Calculated properties

Crystal	Space group	Theory	Remark	Result	lab value
Ni3Al4	C2/m, no. 12	MEAM (force field)	doubtful: it relaxed to a cell whose proportions differ from the given one's by over 8%; without LO-TO splitting	highest zone-center phonon 399 cm-1	-
Sn	Pm-3m, no. 221	DFT (LDA)	-	volume 27 Å³/atom	Sn (I41/amd): volume = 27.05 Å³/atom (diffraction)